DFT results

In the lab, GaN (P63mc) shows a volume of 11.52 Å³/atom (diffraction).
Q: What does PBE give for rock-salt GaN (space group Fm-3m)?
A: The cell volume per atom is 9.7 Å³ per atom.

Q: What does PET-OMat-S (machine-learned potential) give for CrN3Ta2 (space group P-62m) (external pressure of 6 GPa)?
A: The cell volume per atom is 10.6 Å³ per atom.

Q: What does PBE give for ordered In0.125Al0.875N (space group P3m1)?
A: The cell volume per atom is 11.3 Å³ per atom.

As measured, Ge (Fd-3m) has a volume of 22.63 Å³/atom (298 K, diffraction).
Q: What does PET-OMAD-S (machine-learned potential) give for Ge?
A: The cell volume per atom is 22.8 Å³ per atom.

Task: estimate the PBE result for O4TiV (space group I-4m2).
Answer: cell volume per atom 11.3 Å³ per atom

When unstrained KS2Y (R-3m) is measured, the volume is 25.54 Å³/atom (293 K, diffraction).
Task: estimate the PET-OMat-S (machine-learned potential) result for KS2Y (space group R-3m) ((0001)-plane biaxial strain: -3%).
Answer: cell volume per atom 25.1 Å³ per atom

Experimentally, unstrained Nd2O2Se (P-3m1) has a volume of 19.12 Å³/atom (diffraction).
Task: estimate the PBE result for Nd2O2Se (space group P-3m1) ((0001)-plane biaxial strain: +1%).
Answer: cell volume per atom 19.6 Å³ per atom

Task: estimate the rSCAN result for SnGeSi2O8 (space group Immm).
Answer: cell volume per atom 9.2 Å³ per atom

Task: estimate the SevenNet-l3i5 (machine-learned potential) result for CoNiAl (space group I4mm) (remark: doubtful: it relaxed to a cell whose proportions differ from the given one's by over 8%).
Answer: cell volume per atom 11.6 Å³ per atom

Task: estimate the EAM (force field) result for Co3Fe2Pt (space group Cmmm) ((100)-plane biaxial strain: +0.8%).
Answer: cell volume per atom 11.5 Å³ per atom

Task: estimate the PBEsol result for Cu3PTe4 (space group I-42m) ((100)-plane biaxial strain: +1%).
Answer: cell volume per atom 25.2 Å³ per atom

Q: What does PBEsol give for BiI6K2Rb (space group Fm-3m)?
A: The cell volume per atom is 52.5 Å³ per atom.

Q: What does PBEsol give for BiFeLaO6Sc (space group R3) ((0001)-plane biaxial strain: +1.6%)?
A: The cell volume per atom is 13.0 Å³ per atom.

Q: What does PBE give for Cr8Ge2PdSb4 (space group I-42m)?
A: The cell volume per atom is 15.7 Å³ per atom.

Q: What does Tersoff (force field) give for CSi3 (space group R3m) (external pressure of 15 GPa)?
A: The cell volume per atom is 12.9 Å³ per atom.

Task: estimate the PBEsol result for ordered Ga0.5Al0.5Sb (space group P3m1).
Answer: cell volume per atom 28.9 Å³ per atom

In experiments on Au (Fm-3m), the volume is 16.88 Å³/atom (293 K, diffraction).
Q: What does SCAN give for Au?
A: The cell volume per atom is 17.1 Å³ per atom.

Q: What does r2SCAN give for ordered Sc0.25Al0.75N (space group Pm-3m) (external pressure of 4 GPa)?
A: The cell volume per atom is 9.0 Å³ per atom.

Q: What does MEAM (force field) give for NiPd (space group P-6m2) ((10-10)-plane biaxial strain: -1.5%)?
A: The cell volume per atom is 13.0 Å³ per atom.

Q: What does Stillinger-Weber (force field) give for ordered Cd0.5Hg0.5S (space group P3m1) (uniaxially strained by -1% along [11-20])?
A: The cell volume per atom is 24.9 Å³ per atom.

Task: estimate the PET-OMat-S (machine-learned potential) result for Cu6S5Se (space group Cm).
Answer: cell volume per atom 17.4 Å³ per atom

Task: estimate the PBE+D3(BJ) result for ordered In0.25Ga0.75Se0.5S0.5 (space group P3m1).
Answer: cell volume per atom 24.3 Å³ per atom

In the lab, unstrained CuGaI4 (I-4) shows a volume of 35.91 Å³/atom (diffraction).
Q: What does PET-OMAD-S (machine-learned potential) give for CuGaI4 (space group I-4) (+0.75% biaxial strain in the (001) plane)?
A: The cell volume per atom is 35.5 Å³ per atom.

In the lab, unstrained KAuS (Cmcm) shows a volume of 26.89 Å³/atom (diffraction).
Q: What does PBEsol give for KAuS (space group Cmcm) (-1.6% uniaxial strain along [001])?
A: The cell volume per atom is 26.7 Å³ per atom.

Q: What does MACE-MPA-0 (machine-learned potential) give for AlNSc3 (space group Pm-3m)?
A: The cell volume per atom is 17.1 Å³ per atom.

Task: estimate the r²SCAN+D3(BJ) result for As3Ga3In2N2 (space group Imm2) (uniaxially strained by -1% along [100]).
Answer: cell volume per atom 19.2 Å³ per atom

Q: What does PET-OMat-S (machine-learned potential) give for SnPbGe2 (space group Pmn21)?
A: The cell volume per atom is 31.7 Å³ per atom.

Q: What does MACE-MPA-0 (machine-learned potential) give for MgZnW2O8 (space group P2) (at 12 GPa)?
A: The cell volume per atom is 10.7 Å³ per atom.

Task: estimate the PET-MAD-S 1.6 (machine-learned potential) result for AgF2H (space group R-3m) (external pressure of 12 GPa).
Answer: cell volume per atom 10.0 Å³ per atom

Q: What does PW91 give for Co9NbTaTi (space group P4mm) ((001)-plane biaxial strain: +1%)?
A: The cell volume per atom is 11.9 Å³ per atom.

Q: What does PET-OMat-S (machine-learned potential) give for Fe2PtPdNi4 (space group Pmmm) (-2% biaxial strain in the (001) plane)?
A: The cell volume per atom is 12.1 Å³ per atom.

Q: What does PET-OMat-S (machine-learned potential) give for Ge6Si5Sn (space group P3m1) ((0001)-plane biaxial strain: +3%)?
A: The cell volume per atom is 24.3 Å³ per atom.